According to GGA-PBEsol, GaAlAs2 (R3m) has a calculated width of the largest electronic gap close to EF of 0.914 eV and a calculated energy gap between occupied and unoccupied states of 0.914 eV. At the r2SCAN meta-GGA level, Si incorporated on the Sn sublattice (Si(Sn)) (site 2 of 2) in HfSn3O8 (#21) (1/12 substitution) shows a calculated width of the largest electronic gap close to EF of 2.779 eV and a calculated energy gap between occupied and unoccupied states of 2.779 eV. At the revPBE+D3(BJ) level, a neutral Ge vacancy (4-fold site) in Ge5SiN8 (F-43m) (28-atom cell) shows a calculated width of the largest electronic gap close to EF of 1.677 eV and a calculated energy gap between occupied and unoccupied states of 0.146 eV. According to HSE06 hybrid DFT, Zn substituting for Al in ScAlIn2O6 (R3) (1 in 4) has a calculated width of the largest electronic gap close to EF of 3.748 eV, a calculated energy gap between occupied and unoccupied states of 0.000 eV, a total spin moment per cell of 1 μB and a largest on-site spin moment of 0.154 μB. According to HSE06@PBE, a neutral Se monovacancy (V(Se)) (site 6 of 6) in Bi4Se3Te3 (#6) (40-atom host supercell) has a calculated width of the largest electronic gap close to EF of 0.561 eV and a calculated energy gap between occupied and unoccupied states of 0.561 eV. At the HSEsol level, Bi substituting for S (site 1 of 4) in HgMg4ZnS4Se2 (Cm) (1 in 8) (remark: doubtful) shows a calculated width of the largest electronic gap close to EF of 0.713 eV. According to PBE+D3(BJ), a neutral Se monovacancy (V(Se)) (site 3 of 3) in In4Se3S (#156) (32-atom host supercell) has a calculated width of the largest electronic gap close to EF of 0.467 eV and a calculated energy gap between occupied and unoccupied states of 0.467 eV. At the GGA-PBE level, N incorporated on the O sublattice (N(O)) (10-fold site) in HZO (HfZrO4) (#115) (doped with 3.12% nitrogen) shows a calculated width of the largest electronic gap close to EF of 2.920 eV and a calculated energy gap between occupied and unoccupied states of 0.558 eV. At the HSE06 hybrid DFT level, ScGaAl2N4 (#6) shows a calculated width of the largest electronic gap close to EF of 4.518 eV and a calculated energy gap between occupied and unoccupied states of 4.518 eV. According to HSE06@PBE, B substituting for Ga in wurtzite GaN (P63mc) (1 in 18) has a calculated width of the largest electronic gap close to EF of 3.323 eV and a calculated energy gap between occupied and unoccupied states of 3.323 eV. As measured, undoped GaN (2H, P63mc) has a band gap of 3.39 eV (300 K). At the HSE06@PBE level, rock-salt AgCl (Fm-3m) shows a calculated width of the largest electronic gap close to EF of 2.339 eV and a calculated energy gap between occupied and unoccupied states of 2.339 eV. In the lab, it shows a band gap of 3.0 eV. According to DFT-LDA, Ga substituting for Al in α-AlF3 (R-3c) (1 in 8) has a calculated width of the largest electronic gap close to EF of 6.688 eV and a calculated energy gap between occupied and unoccupied states of 6.688 eV. Measurements on undoped AlF3 (R-3c) find a band gap of 11.0 eV (approximate value). At the HSE06@PBE level, Mg incorporated on the Hg sublattice (Mg(Hg)) (site 2 of 2) in ZnHgS2 (#8) (1/9 substitution) shows a calculated width of the largest electronic gap close to EF of 1.685 eV and a calculated energy gap between occupied and unoccupied states of 1.685 eV. At the r2SCAN+rVV10 level, AlBN2 (#26) shows a calculated width of the largest electronic gap close to EF of 4.699 eV and a calculated energy gap between occupied and unoccupied states of 4.699 eV. According to rev-vdW-DF2, Mg incorporated on the Sc sublattice (Mg(Sc)) in Ge2Sc2Te5 (#164) (1/8 substitution) has a calculated width of the largest electronic gap close to EF of 0.637 eV and a calculated energy gap between occupied and unoccupied states of 0.000 eV. According to r2SCAN meta-GGA, GeSi3O8 (Cmmm) has a calculated width of the largest electronic gap close to EF of 4.913 eV and a calculated energy gap between occupied and unoccupied states of 4.913 eV.